Computed values

HSE06 hybrid DFT run on zinc-blende ZnS in F-43m, +2.25% shear strain between [001] and [110] finished: calculated VBM–CBM gap = 3.39 eV; vs experimental value: unstrained ZnS (sphalerite, F-43m): band gap = 3.7 eV (0 K)
GGA-PBE run on AuSn8Sb in C222, no. 21, +4.5% isotropic strain within the (100) plane finished: mean biaxial stress (tension positive) = 2.243 GPa
HSE06@PBE run on GeBi2Sb2Te7 in P-3m1, no. 164, uniaxial strain ε = -1.5% along [11-20] (remark: doubtful: the step to a band edge, which was taken from another method's bands, may not hold here) finished: calculated VBM–CBM gap = 0.40 eV
MACE-MPA-0 (machine-learned potential) run on ordered YSc1.5Al0.5N3 in C2/m, no. 12, under 15 GPa pressure finished: average volume per atom = 11.3 Å³/atom
rSCAN run on diplatinum silicide in P6_3/mmc, no. 194, under 20 GPa pressure finished: electronic density of states near the Fermi level (within about 0.2 eV) = 0.414 states/eV per atom
DFT-LDA run on Al3BN4 in P3m1, no. 156 finished: a-axis lattice constant = 2.971 Å, lattice parameter c = 9.614 Å, density = 3.339 g/cm3, average nearest-neighbor distance = 1.749 Å
GGA-PBE run on Ta3VSe8, freestanding sheet (remark: doubtful: it includes the strain energy of another functional's geometry) finished: formation enthalpy = -0.74 eV atom⁻¹
HSE06 hybrid DFT run on tungsten(VI) sulfide in P-42_1m, no. 113 finished: calculated VBM–CBM gap = 1.33 eV
TPSS run on TlBiCr2O6 in Pmm2, no. 25, using the TlBiMo2O6 cell parameters finished: electronic density of states near the Fermi level (within about 0.2 eV) = 0.417 states/eV per atom, spin polarization around the Fermi energy = 87.43 %, maximum local spin moment = 2.213 μB
PET-OMat-S (machine-learned potential) run on B11 ZrAg in P4/nmm, no. 129 finished: average volume per atom = 20.3 Å³/atom; vs experimental value: volume = 19.85 Å³/atom (diffraction)
PET-OMat-S (machine-learned potential) run on ordered Sc0.5Ga0.5N in P3m1, no. 156, using the InGaN2 cell parameters finished: lowest zone-center optical phonon frequency (negative if imaginary) = 133.1 cm⁻¹
GGA-PBEsol run on Hf2CGe in Imm2 finished: average volume per atom = 15.0 Å³/atom